compound  space group  system  expt.  theory  remark  result
HfWC  P3m1, trigonal  -  -  DFT (PBEsol)  doubtful  phonon-limited basal-plane resistivity at room temperature 92.30 μΩ-cm; phonon-limited electrical resistivity ρ_c at room temperature 86.06 μΩ-cm; λ 0.208; average distance an electron travels between collisions at room temperature 5.527 nm
TiMoN2  P-6m2, hexagonal  -  -  DFT (PBEsol)  doubtful  phonon-limited basal-plane resistivity at room temperature 32.70 μΩ-cm; phonon-limited electrical resistivity ρ_c at room temperature 110.3 μΩ-cm; λ 0.197; average distance an electron travels between collisions at room temperature 6.600 nm
Ta2Si  P-3m1, trigonal  -  Ta2Si (C16, I4/mcm): resistivity 124 μΩ cm  r2SCAN meta-GGA  -  phonon-limited basal-plane resistivity at room temperature 19.99 μΩ-cm; phonon-limited electrical resistivity ρ_c at room temperature 28.20 μΩ-cm; λ 0.363; average distance an electron travels between collisions at room temperature 8.881 nm
rock-salt HfC  Fm-3m, cubic  -1% biaxial strain parallel to (001)  unstrained HfC (rock salt, Fm-3m): resistivity 45 μΩ cm  DFT (PBEsol)  -  phonon-limited basal-plane resistivity at room temperature 12.59 μΩ-cm; phonon-limited electrical resistivity ρ_c at room temperature 13.34 μΩ-cm; λ 0.172; average distance an electron travels between collisions at room temperature 25.21 nm
PtCu  P-6m2  -  -  DFT (PBEsol)  -  phonon-limited basal-plane resistivity at room temperature 3.517 μΩ-cm; phonon-limited electrical resistivity ρ_c at room temperature 7.163 μΩ-cm; λ 0.178; average distance an electron travels between collisions at room temperature 19.88 nm
NbSiAs  P4/nmm  at 2 GPa  NbSiAs (P4/nmm) at ambient pressure: resistivity 410 μΩ cm (300 K)  DFT (PBEsol)  doubtful  phonon-limited basal-plane resistivity at room temperature 33.55 μΩ-cm; phonon-limited electrical resistivity ρ_c at room temperature 42.73 μΩ-cm; λ 0.164; average distance an electron travels between collisions at room temperature 14.89 nm
hcp Re  P63/mmc  at 7.5 GPa  Re (P63/mmc) at ambient pressure: resistivity 17.5 μΩ cm (single crystal, in the basal plane, 275 K), electron–phonon coupling constant 0.46 (by McMillan's formula); Re (hcp, P63/mmc) at ambient pressure: resistivity 17.63 μΩ cm (single crystal, along c, 300 K)  DFT (PBEsol)  -  phonon-limited basal-plane resistivity at room temperature 12.77 μΩ-cm; phonon-limited electrical resistivity ρ_c at room temperature 8.980 μΩ-cm; λ 0.633; average distance an electron travels between collisions at room temperature 5.996 nm
B2 LuAu  -  -1.5% biaxial strain parallel to (001)  -  DFT (PBEsol)  -  phonon-limited basal-plane resistivity at room temperature 18.28 μΩ-cm; phonon-limited electrical resistivity ρ_c at room temperature 18.25 μΩ-cm; λ 0.446; average distance an electron travels between collisions at room temperature 6.460 nm
hcp Sc  P6_3/mmc, hexagonal  P = 1.5 GPa  Sc (α, hcp (A3), P63/mmc) at ambient pressure: resistivity 64.2 μΩ cm (in the basal plane, 298 K); Sc (α, hcp, P63/mmc) at ambient pressure: resistivity 28.7 μΩ cm (along c, 298 K)  DFT (PBEsol)  -  phonon-limited basal-plane resistivity at room temperature 61.46 μΩ-cm; phonon-limited electrical resistivity ρ_c at room temperature 24.12 μΩ-cm; λ 0.517; average distance an electron travels between collisions at room temperature 2.279 nm
Cu  Fm-3m  -2.4% biaxial strain in the (001) plane  unstrained Cu (Fm-3m): electron–phonon coupling constant 0.13 (tunnelling); unstrained Cu (fcc, Fm-3m): resistivity 1.71 μΩ cm (300 K), resistivity 1.68 μΩ cm (273 K)  DFT (PBEsol)  -  phonon-limited basal-plane resistivity at room temperature 1.627 μΩ-cm; phonon-limited electrical resistivity ρ_c at room temperature 1.613 μΩ-cm; λ 0.117; average distance an electron travels between collisions at room temperature 41.15 nm
Pt3Ir  P-6m2, hexagonal  at the lattice parameters of Ru3Ir  -  DFT (PBEsol)  -  phonon-limited basal-plane resistivity at room temperature 13.68 μΩ-cm; phonon-limited electrical resistivity ρ_c at room temperature 13.86 μΩ-cm; λ 0.592; average distance an electron travels between collisions at room temperature 4.101 nm
V2AlC MAX phase  -  P = 6 GPa  V2AlC (211 MAX phase, P63/mmc) at ambient pressure: resistivity 25 μΩ cm (300 K); V2AlC (P63/mmc) at ambient pressure: resistivity 25 μΩ cm (300 K)  DFT (PBEsol)  -  phonon-limited basal-plane resistivity at room temperature 11.28 μΩ-cm; phonon-limited electrical resistivity ρ_c at room temperature 50.05 μΩ-cm; λ 0.273; average distance an electron travels between collisions at room temperature 8.455 nm
α-Ti  P63/mmc  at 3 GPa  Ti (P63/mmc) at ambient pressure: resistivity 45.35 μΩ cm (single crystal, in the basal plane, 273 K), electron–phonon coupling constant 0.38 (by McMillan's formula, from Tc and Debye temperature, mu* = 0.13); Ti (hexagonal, P63/mmc) at ambient pressure: resistivity 48 μΩ cm (single crystal, along c, 298 K)  DFT (PBEsol)  -  phonon-limited basal-plane resistivity at room temperature 50.23 μΩ-cm; phonon-limited electrical resistivity ρ_c at room temperature 47.42 μΩ-cm; λ 0.646; average distance an electron travels between collisions at room temperature 2.618 nm
ε-TiH2  -  -  TiH2 (Fm-3m): resistivity 71 μΩ cm (polycrystal, 298 K, AC impedance at 10 Hz)  DFT (PBEsol)  doubtful  phonon-limited basal-plane resistivity at room temperature 24.52 μΩ-cm; phonon-limited electrical resistivity ρ_c at room temperature 22.58 μΩ-cm; λ 0.252
LaH  P6_3/mmc, hexagonal  -  -  r2SCAN meta-GGA  -  phonon-limited basal-plane resistivity at room temperature 51.86 μΩ-cm; phonon-limited electrical resistivity ρ_c at room temperature 44.60 μΩ-cm; average distance an electron travels between collisions at room temperature 4.439 nm
LaSi2Ge2  P-3m1, trigonal  at the lattice parameters of LaAl2Ge2  -  DFT (PBEsol)  -  phonon-limited basal-plane resistivity at room temperature 49.46 μΩ-cm; phonon-limited electrical resistivity ρ_c at room temperature 57.30 μΩ-cm; λ 1.170; average distance an electron travels between collisions at room temperature 2.876 nm